crystal & space group & system & observed & theory & remark & result \\
\hline
ScRhPt2 & P4/mmm, tetragonal & uniaxial strain ε = +2% along [100] & - & r²SCAN & - & lowest zone-center optical phonon frequency (negative if imaginary) 116.3 cm⁻¹ \\
hexagonal-diamond Ge & P63/mmc & - & highest zone-centre phonon = 299 cm⁻¹ (4-layer polytype, powder, Raman) & r²SCAN & without LO-TO splitting & highest-frequency Γ mode without LO–TO splitting 295 cm⁻¹ \\
Li2CdI4 & P-42m, tetragonal & (001) in-plane biaxial strain of +2.4%, no out-of-plane cell relaxation & - & r2SCAN+D3(BJ)-ATM & - & lowest zone-center optical phonon frequency (negative if imaginary) 40.20 cm⁻¹; average high-frequency dielectric constant 3.418; n_avg (long-wavelength limit, mean over directions) 1.849; birefringence (n_e − n_o) 0.004 \\
CaNiCu2 & R3m, rhombohedral & - & - & PBEsol & - & density of electronic states g(E) within roughly 0.2 eV on either side of the Fermi level 0.449 states/eV per atom; mean carrier speed at the Fermi energy 5.585 10⁵ m/s; VRH shear modulus G 33.45 GPa; aggregate Young's modulus Y (VRH) 86.80 GPa; stiffness matrix element C11 183.8 GPa; stiffness matrix element C12 66.20 GPa \\
Cd5S2Te3 & Imm2 & - & - & Stillinger-Weber (force field) & - & VRH shear modulus G 25.63 GPa; aggregate Young's modulus Y (VRH) 65.41 GPa; Hill-averaged Poisson ratio 0.276; longitudinal sound velocity v_l (polycrystalline) 3.854 km/s; transverse elastic wave velocity in the polycrystal 2.144 km/s; θ_D from elastic constants 228.7 K \\
pyrite-type PtBi2 & Pa-3 & - & - & HSE06 & - & density of electronic states g(E) within roughly 0.4 eV on either side of the Fermi level 0.279 states/eV per atom \\
ordered Ni2Ga0.5Al0.5Sn & Pmmm, orthorhombic & - & - & PBEsol & - & volume 13.6 Å^3/atom \\
Li3YAs2 & P-3m1, trigonal & - & - & vdW-DF2 & - & theoretical lowest direct band-gap energy E_dir 1.263 eV \\
ordered In0.25Ga0.75Te0.75Se0.25 & P3m1, trigonal & - & - & r2SCAN+D3(BJ) & - & E_form -0.48 eV/atom \\
LaHf2NbO8 & I-4, tetragonal & - & - & r2SCAN+rVV10 & - & E_form -3.56 eV/atom \\
Ga2AlP2As & I-4m2 & -2.25% biaxial strain in the (001) plane & - & LDA & - & ΔE vs. the undeformed cell 9.227 meV per atom; average in-plane normal stress (+ tensile, − compressive) -3.203 GPa \\
Cu2GaScTe4 & I-4, tetragonal & - & - & MACE-MPA-0 (machine-learned potential) & - & lowest zone-center optical phonon frequency (negative if imaginary) 49.06 cm⁻¹ \\
SrZrAs2O8 & C2/m & - & - & HSE06 & - & m_e* 0.93 m0 \\
Cs5CuSbAs & R3m, rhombohedral & - & - & r2SCAN+D3(BJ)+SOC & - & volume 40.8 Å^3/atom \\
ordered Hf0.5Zr0.5N & R-3m, rhombohedral & - & - & RPA@r2SCAN & - & E − E(P63/mmc) 48.27 meV per atom \\
Hf2Si & I4/mcm & +1.2% biaxial strain in the (001) plane & - & LDA & - & density of electronic states g(E) within roughly 0.2 eV on either side of the Fermi level 0.398 states/eV per atom; ΔE vs. the undeformed cell 4.932 meV per atom; average in-plane normal stress (+ tensile, − compressive) 3.739 GPa \\
Ta2WV & P4/mmm, tetragonal & - & - & r²SCAN & - & volume 16.3 Å^3/atom \\
CaGeF6 & R-3, rhombohedral & - & - & PBEsol & - & static dielectric constant 5.1 \\
V3C2N & Immm & +1.5% biaxial strain in the (001) plane & - & r²SCAN & without LO-TO splitting & highest-frequency Γ mode without LO–TO splitting 685 cm⁻¹ \\
ordered In0.5Al0.5P0.75Sb0.25 & R3m, rhombohedral & (11-20) in-plane biaxial strain of +2% & - & r2SCAN+SOC & - & ΔE vs. the undeformed cell 8.699 meV per atom; average in-plane normal stress (+ tensile, − compressive) 2.714 GPa \\
Zr2CoIr3In2 & C222, orthorhombic & (010) in-plane biaxial strain of +1% & - & rev-vdW-DF2 & - & density of electronic states g(E) within roughly 0.2 eV on either side of the Fermi level 0.372 states/eV per atom \\
FeGa2S4 & P-42m & - & - & r²SCAN & not the ground state & lowest zone-center optical phonon frequency (negative if imaginary) 102.4 cm⁻¹ \\
In5AlSb5As & P3m1, trigonal & - & - & r2SCANh & - & theoretical bandgap energy 0.24 eV \\
BaBiO2I & I4mm & - & - & PBEsol & - & hole conductivity effective mass (directional harmonic mean) 1.663 m0; VRH shear modulus G 22.54 GPa; aggregate Young's modulus Y (VRH) 57.12 GPa; stiffness matrix element C11 93.14 GPa; stiffness matrix element C12 38.82 GPa \\
CsGaPH & P3m1 & - & - & HSE06 & - & theoretical bandgap energy 2.32 eV \\
CaPtBr6 & R-3 & - & - & HSE06 & - & theoretical bandgap energy 2.43 eV \\
Zn2GeSiP4 & I-4 & - & - & PBEsol & doubtful & static dielectric constant 13.2 \\
WTiZrSnS8 & P-1 & - & - & r2SCAN+D3(BJ) & - & E_form -1.12 eV/atom \\
TaW2MoSi8 & Cmmm & - & - & HISS & - & density of electronic states g(E) within roughly 0.4 eV on either side of the Fermi level 0.154 states/eV per atom \\
BaPbSe2 & P6_3/mmc, hexagonal & - & - & HSE06 & - & volume 32.7 Å^3/atom \\
Ba2SrLaO4 & C2/m, monoclinic & - & - & PBEsol & - & longitudinal sound velocity v_l (polycrystalline) 4.994 km/s; transverse elastic wave velocity in the polycrystal 2.769 km/s; θ_D from elastic constants 348.0 K \\
ZrSiC2 & P6_3mc, hexagonal & (0001) in-plane biaxial strain of -0.75% & - & HSE06 & - & volume 13.1 Å^3/atom \\